Computed values

PET-OMat-S (machine-learned potential) gives Cd2Pb3S3Se2 (space group R-3m) a mean atomic volume of 25.6 Å³ per atom.
GGA-PBEsol predicts that UNi4Al (space group F-43m) (+3% biaxial strain in the (001) plane, other dimensions held) (remark: without LO-TO splitting) has a maximum zone-center phonon frequency (no LO-TO splitting) of 338 cm⁻¹.
PET-OMat-S+D3(BJ) (machine-learned potential) predicts that LaHgSbS (space group R-3m, No. 166) (under biaxial strain of -3.6% in the (0001) plane) has an E_strain of 27.95 meV atom⁻¹ and a ⟨σ∥⟩ (tension positive) of -4.504 GPa.
MVS predicts that C28H14O6 (space group P21/c, No. 14) (at a pressure of 8 GPa) has a directionally averaged hole effective mass (harmonic mean) of 1.460 m_e.
r2SCAN meta-GGA predicts that VMo3B4 (space group Pm, No. 6) has a DOS within ~0.4 eV of EF of 0.476 states/eV per atom.
r2SCAN meta-GGA gives WNi5PtCu5 (space group Cm, No. 8) (at a pressure of 5 GPa) a DOS within ~0.4 eV of EF of 0.563 states/eV per atom.
PET-MAD-S 1.6 (machine-learned potential) gives GaAlPSb (space group P3m1, No. 156) a G_VRH of 33.71 GPa, an E_Hill of 85.11 GPa, an elastic stiffness c11 of 102.0 GPa, an elastic stiffness c12 of 38.30 GPa, an elastic stiffness c13 of 30.24 GPa and an elastic stiffness c33 of 138.7 GPa.
GGA-PBEsol gives Sn6Ge5Si5 (space group P3m1, No. 156) a mean atomic volume of 26.0 Å³ per atom.
HISS predicts that TiMo3S4Se4 (space group P3m1, No. 156) has a calculated VBM–CBM gap of 0.57 eV.
GGA-PBEsol predicts that Fe2YO (space group Imma, No. 74) (uniaxial strain ε = -1% along [010]) has a longest center-to-vertex distance in the O coordination polyhedron of 1.930 Å and an average transverse strain of 0.343 %.
GGA-PBEsol predicts that BaCa2Pb (space group Cmcm, No. 63) has a Debye temperature ΘD from the average sound velocity of 157.7 K.
r2SCAN meta-GGA predicts that lithium metasilicate (space group Cmc21, No. 36) has a calculated lowest direct bandgap of 6.416 eV.
HSEsol predicts that Ruddlesden-Popper Ba2ZrO4 (space group I4/mmm) (+3% uniaxial strain along [001]) has an energy at which optical absorption first reaches 10 per micrometre of 5.523 eV, a reflectance (589 nm) of 11.22 %, a RI at 589 nm of 2.007, an imaginary part of the refractive index at 589 nm of 0.000, a RI at 193 nm of 2.690 and an imaginary part of the refractive index at 193 nm of 0.794.
DFT-LDA predicts that rock salt neptunium monoselenide (remark: without LO-TO splitting) has a maximum zone-center phonon frequency (no LO-TO splitting) of 214 cm⁻¹.
HISS gives Pd2In (space group C2/m, No. 12) a calculated VBM–CBM gap of 0.00 eV.
EAM (force field) predicts that Pt5Au3 (space group R-3m) has a compression modulus of 232 GPa.
HSE06 hybrid DFT predicts that GeAs2Te4 (space group R-3m, No. 166) (uniaxial strain ε = -2% along [11-20]) has a calculated VBM–CBM gap of 0.28 eV.
r2SCAN meta-GGA predicts that SnGeSi4N8 (space group Pm, No. 6) (uniaxial strain ε = -0.5% along [100]) has a directionally averaged hole effective mass (harmonic mean) of 1.407 m_e.
As measured, Cr3Ir (Pm-3n) has a volume of 12.85 Å³/atom (diffraction). DFT-LDA gives A15 Cr3Ir a mean atomic volume of 11.8 Å³ per atom.
rev-vdW-DF2 predicts that Ge2ZnO2Cl2 (space group C2/m, No. 12) has a calculated lowest direct bandgap of 2.531 eV.
r2SCAN+D3(BJ) gives Ni2TeSe3 (space group C2/m, No. 12) a DOS within ~0.4 eV of EF of 0.470 states/eV per atom.
GGA-PBEsol predicts that TaW2 (space group Cmmm, No. 65) has a DOS within ~0.2 eV of EF of 0.425 states/eV per atom.
SevenNet-l3i5 (machine-learned potential) gives RbAsBr4 (space group C2, No. 5) (remark: without LO-TO splitting) a maximum zone-center phonon frequency (no LO-TO splitting) of 253 cm⁻¹.
GGA-PBEsol gives B2PAs (space group R3m) (-1.2% biaxial strain in the (10-10) plane) a lowest q = 0 optical phonon frequency ν_opt (minus sign if imaginary) of 174.1 cm⁻¹, an ε∞ (isotropic average) of 9.591 and a polarization-averaged long-wavelength refractive index of 3.097.